Simulation summary

At the HSE06@PBE level, cubic AgBa2Sb (Fm-3m, cubic) shows a theoretical electronic band gap of 0.5 eV.
According to PBE+D3, aluminum-site zinc (site 1 of 3) in monoclinic Al4Cu3LiO8 (C2, monoclinic) (1 in 8) has a total spin magnetic moment of the cell of 1 μ_B and a largest atomic spin magnetic moment of 0.258 μ_B.
At the LDA level, the (0001) hexagonal Sn2Cr surface (P6_422, hexagonal) (9.9 Å film) (remark: doubtful: it includes the strain energy of another functional's geometry) shows a surface energy γ of 0.7 J/m2.
According to WC, the (001) tetragonal Bi2ZnO6 surface (P4_2/mnm, tetragonal) (9.9 Å film) has an E_vac − EF of 6.7 eV.
According to SevenNet-0 (machine-learned potential), monoclinic yttrium niobate (P2/c, monoclinic) has a VRH shear modulus G of 56.34 GPa, an E_VRH of 148.2 GPa and a Poisson's ratio (Voigt–Reuss–Hill average) of 0.316.
At the HSE06@PBE level, the (001) clinopyroxene magnesium metagermanate surface (5.1 Å film) shows a theoretical minimum vertical band gap of 4.718 eV. When bulk MgGeO3 (Pbca) is measured, the optical gap is 5.68 eV (polycrystal, 295 K, diffuse reflectance).
At the PBE level, a neutral calcium monovacancy in tetragonal calcium fluoride (I4/mmm, tetragonal) (under +1% of biaxial strain in the (001) plane, 24-atom cell, Ca-rich) shows a defect formation energy of 13.5 eV.
At the LDA level, a (110)-cut slab of scandium monosulfide (about 9 Å thick) shows an E_vac − EF of 3.3 eV.
At the rev-vdW-DF2 level, a neutral oxygen monovacancy (next to 1 Al) in orthorhombic AlCoBi2O6 (Pmm2, orthorhombic) (30-atom cell, from the pure elements) (remark: not the ground state) shows a defect formation energy of 3.6 eV.
According to PBEsol, a (100)-cut slab of cobalt monogermanide (about 11 Å thick, with Ni for the outermost Co) has an E_vac − EF of 4.7 eV.
At the PBEsol level, trigonal Sn2AuPd2Ag (P-3m1, trigonal) shows a bulk elastic modulus of 132 GPa.
At the LDA level, alpha-copper indium diselenide (remark: doubtful: it includes the strain energy of another functional's geometry) shows a formation energy from the elements of -0.4 eV per atom. As measured, it has a formation enthalpy of -200 kJ/mol.
According to PW91, a (100)-cut slab of PdPt (about 9 Å thick ({111} on the underlying cubic axes), with Au for the outermost Pd) has a DOS near EF (about ±0.2 eV) of 1.560 states/eV per atom.
At the PBEsol level, the (010) orthorhombic NiFeB surface (Ima2, orthorhombic) (7.5 Å film) shows a DOS near EF (about ±0.2 eV) of 0.799 states/eV per atom, a spin polarization near the Fermi level of -49.37 % and a largest atomic spin magnetic moment of 2.587 μ_B.
According to PBE, Hg substituting for Al in AlVO4 (I-4m2) (1 in 5) has a lattice parameter a of 3.686 Å, a lattice parameter c of 10.20 Å, an average nearest-neighbor distance at the 6-coordinate dopant site of 2.367 Å and an atomic volume change ΔΩ/Ω0 of 10.74 %.
At the PBE+D3(BJ) level, a sheet of CuClBr (Cm) (2 layers) shows a DOS near EF (about ±0.2 eV) of 0.765 states/eV per atom.